Computed values

| Crystal | Symmetry | Method | Remark | Bulk modulus B0 [GPa] | measured |
|---|---|---|---|---|---|
| Ni3Pt2PdGe2Si | Pm | PET-OMat-S (machine-learned potential) | - | 172 | - |
| PbSn2Sr | P4/mmm | DFT-PBE | - | 39 | - |
| Cu2TiMg | P4/mmm | PET-OMat-S (machine-learned potential) | - | 87 | - |
| KNN | R3 | SevenNet-l3i5 (machine-learned potential) | - | 109 | KNaNb2O6 (alloy, Amm2): bulk modulus 120.3 GPa (98% dense, resonant ultrasound spectroscopy) |
| NbTaLiNaO6 | R3 | SevenNet-0 (machine-learned potential) | - | 97 | - |
| iron(III) tantalate | P21/c | MACE-MPA-0 (machine-learned potential) | not the ground state | 187 | - |
| TiAg2BaS4 | I222 | DFT (LDA) | - | 52 | - |
| Mo3WSi8 | Immm | DFT-PBEsol | - | 223 | - |
| Ga2AlInO6 | R3 | MACE-MPA-0 (machine-learned potential) | - | 184 | - |
| ScIn4AlN6 | Pm | PET-OMat-S+D3(BJ) (machine-learned potential) | - | 178 | - |
| GaScIn2O6 | R3 | DFT-PBEsol | - | 180 | - |
| Cd4Hg4TeS3Se4 | R3m | Stillinger-Weber (force field) | - | 54 | - |
| NiRuGe2 | Pmn21 | DFT-PBE | - | 162 | - |
| Ga3Al5Sb8 | Cm | PET-OMat-S+D3(BJ) (machine-learned potential) | - | 51 | - |
| Zn3HgCdS5 | R3m | DFT-PBEsol | - | 69 | - |
| AlCuAg | P3m1 | DFT-PBEsol | - | 120 | - |
| In3Sb2P | I-4m2 | DFT-r2SCAN | - | 49 | - |
| BAl2InSb2As2 | Amm2 | PET-OMAD-S (machine-learned potential) | - | 59 | - |
| Zn2Cd2S3Te | P3m1 | DFT-PBEsol | - | 58 | - |
| TaNbN2 | Imm2 | PET-MAD-S 1.6 (machine-learned potential) | - | 274 | - |
| Sn4Pd3NiZr4 | P-43m | DFT-PBE | - | 119 | - |
| NbZrHfN3 | Imm2 | PET-OMat-S (machine-learned potential) | - | 258 | - |
| PdPtSi2 | Pmn21 | DFT-PBEsol | - | 185 | - |
| Zn6TeSO4 | Cm | MACE-MPA-0 (machine-learned potential) | - | 88 | - |